compound	symmetry	case	functional	remark	result	measured
C6H15Cl3CuN2O	#33	at 1.5 GPa	CHGNet 0.3.0+D3(BJ) (machine-learned potential)	-	mean atomic volume 8.5 Å³ per atom	C6H15Cl3CuN2O (Pna21) at ambient pressure: volume = 9.76 Å³/atom (93 K, diffraction)
MnNi2Bi	#123	-	r2SCAN	-	total magnetic moment per atom 0.00 μ_B/atom	-
Cd3Bi2S2Cl8	C2/m	-	PBEsol+D3(BJ)	-	computed minimum direct energy gap 2.673 eV	-
AlB2-type CrB2	-	-	PBEsol	-	a-axis length 2.959 Å; crystal density 5.523 g/cm^3; nearest-neighbor distance averaged over all atoms 1.888 Å	a = 2.972, c = 3.069 Å (polycrystal, X-ray diffraction), density = 5.2 g/cm³ (ceramic, bulk density)
SrCuTeO6	#163	-	BEEF-vdW	doubtful: the cells may be in different spin or electronic states, so their differences needn't come from the stated change	D(E) averaged from about 0.4 eV below to about 0.4 eV above E_F 0.524 states/eV per atom; energy relative to the ordered P312 structure 4.236 meV/atom	-
PbGe7	#115	-	HSE06	-	D(E) averaged from about 0.2 eV below to about 0.2 eV above E_F 0.013 states/eV per atom	-
B2CSe	#122	-	PBEsol	-	directionally averaged hole effective mass (harmonic mean) 0.347 m_e	-
Ca2In	#189	-	r2SCAN	-	mean atomic volume 33.0 Å³ per atom	Ca2In (Pnma): volume = 32.53 Å³/atom (diffraction)
W4MoGe3	#140	-	r²SCAN+SOC	-	D(E) averaged from about 0.4 eV below to about 0.4 eV above E_F 0.565 states/eV per atom	-
HfS3	#63	+2% (010) biaxial strain	rev-vdW-DF2	-	mean atomic volume 21.2 Å³ per atom	-
BaLaPt	#129	-	SOGGA	-	mean atomic volume 32.2 Å³ per atom	-
Ni2Ge	#189	+1% (0001) biaxial strain	r2SCAN	-	a-axis length 6.545 Å; unit-cell edge length c 2.848 Å; crystal density 8.960 g/cm^3; nearest-neighbor distance averaged over all atoms 2.379 Å; distance from germanium to the closest atom in its first coordination shell 2.338 Å; longest Ge–neighbour distance in the first coordination sphere 2.505 Å	-
TiNi2Pd2Cu3	#99	-	PBEsol+SOC	-	D(E) averaged from about 0.2 eV below to about 0.2 eV above E_F 0.317 states/eV per atom	-
Sc5Ge3	#193	+0.8% strain applied along the [1-100] axis	HSE06	-	computed band gap E_g 0.00 eV	-
Co2AgAl3	#156	constrained to the Co2CuAl3 lattice	PBEsol	-	D(E) averaged from about 0.2 eV below to about 0.2 eV above E_F 0.656 states/eV per atom; spin polarisation in the vicinity of the Fermi level -41.61 %; largest single-site spin moment (m_max) 1.687 μ_B; E_MCA (positive: easy axis, negative: easy plane) 0.046 meV/atom; MAE density (easy axis if positive) 0.565 MJ/m³; orbital magnetic moment of the most magnetic element 0.081 μ_B	-
Au2CuSb	P4/mmm	-	PBEsol	-	mean atomic volume 17.7 Å³ per atom	-
cotunnite (PbCl2)	Pnma	+1.5% shear strain between [010] and [100]	evGW@r²SCAN	-	computed band gap E_g 5.79 eV	unstrained PbCl2 (orthorhombic, Pnma): band gap = 4.88 eV (298 K)
LaRuOsSi2	I-4m2	-	r2SCAN	-	elastic tensor component C33 167.9 GPa; elastic tensor component C44 81.08 GPa; ν_H 0.239; v_L (polycrystal) 5.206 km s⁻¹; v_t (polycrystal) 3.050 km s⁻¹; elastic Debye temperature θ_D 384.7 K	-
IrRuNiSi3	#6	-	r2SCAN	-	D(E) averaged from about 0.4 eV below to about 0.4 eV above E_F 0.375 states/eV per atom	-
MgHg2Te3	P-3m1	on the lattice of CdHg2Te3	r2SCAN	-	nearest-neighbor distance averaged over all atoms 3.018 Å; mean bond length between the Mg site and its 6 nearest neighbours 2.994 Å	-
Tl2LiMnH6	P-3m1	on the lattice of Cs2LiMnH6	r²SCAN+rVV10	-	D(E) averaged from about 0.2 eV below to about 0.2 eV above E_F 0.252 states/eV per atom; spin polarisation in the vicinity of the Fermi level -74.01 %; largest single-site spin moment (m_max) 1.861 μ_B; orbital magnetic moment of the most magnetic element -0.011 μ_B	-
URuGa5	P4/mmm	-	PBEsol	-	mean atomic volume 17.5 Å³ per atom	-
CsK2NiF6	#2	-	PBE+U	-	total magnetic moment per atom 0.10 μ_B/atom	-
C22H2F10O2Se3	#2	-	PBEsol+D3(BJ)	-	directionally averaged hole effective mass (harmonic mean) 7.906 m_e	-
Zr4Mo4SiGe3	#6	-	HSE06	-	D(E) averaged from about 0.4 eV below to about 0.4 eV above E_F 0.345 states/eV per atom	-
Ir2Ni2GeSi	#99	-	PBEsol	-	elastic tensor component C33 391.3 GPa; elastic tensor component C44 46.08 GPa; ν_H 0.389; v_L (polycrystal) 4.979 km s⁻¹; v_t (polycrystal) 2.126 km s⁻¹; elastic Debye temperature θ_D 307.4 K	-
K5AgO2Se	#123	uniaxial [001] strain of +2%, laterally clamped	r2SCAN	-	computed band gap E_g 1.87 eV	-
TaZr4W5	#123	constrained to the TaNb4W5 lattice	LAK	-	computed band gap E_g 0.00 eV	-
ReTiSe4	Cmmm	-	r²SCAN+rVV10	-	D(E) averaged from about 0.2 eV below to about 0.2 eV above E_F 0.793 states/eV per atom	-
C4Br2F6Te	#15	-	HSE06+D3(BJ)	-	formation energy -0.82 eV atom⁻¹	-
C6Cl2As2S4	#14	-	r²SCAN+D3(BJ)	-	formation energy 0.11 eV atom⁻¹	-
HfZr3Ni2Ge2Si2	#8	-1.5% (010) biaxial strain	r2SCAN	-	strain energy per atom 5.991 meV/atom; mean in-plane stress (negative in compression) -4.116 GPa	-